First-principles data

formula & symmetry & case & method & remark & result & observed \\
\hline
HgZnTe2(100) slab & Pna21 & 11.5 Å film & HSE06 hybrid DFT & - & mean nearest-neighbour (NN) spacing 2.661 Å; film thickness measured between the outermost atomic centers 9.608 Å; minimum nearest-neighbour distance 2.547 Å & - \\
Y2CF2 & P-3m1 & (11-20) surface, 5.4 Å film & HSE03+SOC & - & calculated VBM–CBM gap 0.9 eV & - \\
Hf2TiInC & P2/m & gallium on the indium site, 1 in 6 & HSE06 hybrid DFT & doubtful: it includes the strain energy of another functional's geometry & energy of substitution -0.5 eV & - \\
RuRh2Pt & I-4m2 & (100) surface, 9.5 Å film & r2SCAN meta-GGA & - & calculated VBM–CBM gap 0.0 eV & - \\
LaRhP(110) slab & I41md & 7.2 Å film & optB88-vdW & doubtful: it includes the strain energy of another functional's geometry & surface formation energy 1.3 J/m^2 & - \\
LiNb3O8 & P21/c & - & DFT (PBEsol) & - & ε(0) 36 & static permittivity = 34 (ceramic, at microwave frequency) \\
Ta8Mo & I4/mmm & - & r2SCAN meta-GGA & - & mean density of states in a window of roughly ±0.2 eV centred on EF 1.156 states/eV per atom & - \\
Mg3CdSe4 & P-43m & zinc on the cadmium site, 1 in 8 & HSE06 hybrid DFT & doubtful: it includes the strain energy of another functional's geometry & energy of substitution -0.1 eV & - \\
Co7Ge3Si & P3m1 & - & PET-OMat-S (machine-learned potential) & - & B0 167 GPa & - \\
Mg4Pt2GaGe & P-6m2 & - & SevenNet-0 (machine-learned potential) & without LO-TO splitting & highest-frequency Γ mode without LO–TO splitting 278 cm-1 & - \\
La2Rh4AgAs3 & C222 & platinum on the rhodium site (site 2 of 3), 1 in 12 & DFT (PBEsol) & - & mean density of states in a window of roughly ±0.4 eV centred on EF 0.585 states/eV per atom & - \\
SrAuIn(010) slab & Pnma & 7.1 Å film & HSE06 hybrid DFT & doubtful: it includes the strain energy of another functional's geometry & surface formation energy 0.8 J/m^2 & - \\
Cd4HgSeTe4 & I-4 & phosphorus on the tellurium site, 1 in 12 & r2SCAN meta-GGA & - & energy of substitution 1.6 eV & - \\
Y2CI2 & P-3m1 & nanosheet, 2 layers & optB88-vdW & - & hole effective mass (harmonic mean over directions) 0.352 m_0 & - \\
Pt5S3Se6Te & P3m1 & neutral missing selenium atom (site 5 of 6), 45-atom cell, from the pure elements & SevenNet-0 (machine-learned potential) & doubtful: it includes the strain energy of another functional's geometry & formation energy 0.4 eV & - \\
Sr3Sn2O7 & Cmcm & bromine on the oxygen site (site 1 of 4), 1 in 28 & HSE06 hybrid DFT & - & calculated max. energy gap near EF 3.239 eV; calculated occupied-unoccupied gap 0.000 eV & - \\
LaAu2Ag2 & I4/mmm & - & WC & doubtful: it includes the strain energy of another functional's geometry & formation energy -0.4 eV atom⁻¹ & - \\
wolframite-type MgMoO4(001) slab & - & 7.3 Å film & DFT (PBEsol) & - & E_vac − E_VBM 7.1 eV & - \\
PdBiS & P213 & neutral missing palladium atom, 24-atom cell & HSE06 hybrid DFT & - & mean density of states in a window of roughly ±0.4 eV centred on EF 0.270 states/eV per atom & - \\
stannite-type Ag2ZnSnS4 & - & manganese on the silver site, 1 in 8 & DFT (PBEsol) & - & energy of substitution -0.1 eV & - \\
Ge4SSe3 & Pc & - & r2SCAN meta-GGA & - & calculated max. energy gap near EF 1.139 eV; calculated occupied-unoccupied gap 1.139 eV & GeS0.25Se0.75 (alloy, Pnma): band gap = 1.27 eV (nanostructure, diffuse reflectance) \\
V9Te8 & P1 & - & MACE-MPA-0 (machine-learned potential) & - & cell volume per atom 21 A^3/atom & - \\
Y8InSe4 & I4/m & - & HISS & - & mean density of states in a window of roughly ±0.4 eV centred on EF 0.457 states/eV per atom & - \\
Ti8Al4C3N & P2/m & neutral missing aluminum atom (site 2 of 2), 32-atom cell, from the pure elements & HSE06 hybrid DFT & doubtful: it includes the strain energy of another functional's geometry & formation energy 3.4 eV & - \\
VS(11-20) slab & P-6m2 & 6.2 Å film & DFT (PBEsol) & - & surface formation energy 1.6 J/m^2 & - \\
ZrTi3Nb3 & - & (001)-oriented slab, about 15 Å thick (on the ordered crystal's own axes), with Sc for the outermost Zr & optB88-vdW & - & work function φ 3.3 eV & - \\
MgHgSe2 & P21/m & silver on the mercury site, 1 in 8 & r2SCAN meta-GGA & - & energy of substitution 0.7 eV & - \\
In2Ga2AsSb3 & P3m1 & tellurium on the arsenic site, 1 in 4 & HSE06 hybrid DFT & doubtful & total magnetic moment per cell 0.000 μ_B; highest spin moment of any atom 0.000 μ_B & - \\
Ag6TeO6 & R-3 & - & DFT (PBEsol) & - & formation energy -0.4 eV atom⁻¹ & - \\
TiSnSe2Te2 & P2/m & neutral tin self-interstitial, 24-atom cell & r2SCAN+D3(BJ) & - & mean density of states in a window of roughly ±0.4 eV centred on EF 0.356 states/eV per atom & - \\
RhAg8(001) slab & I4/mmm & 8.1 Å film & vdW-DF-C09 & doubtful & mean density of states in a window of roughly ±0.2 eV centred on EF 0.341 states/eV per atom & - \\
Sn5SSe4(100) slab & C2/m & 12.1 Å film & DFT (PBEsol) & - & electron affinity 4.2 eV & - \\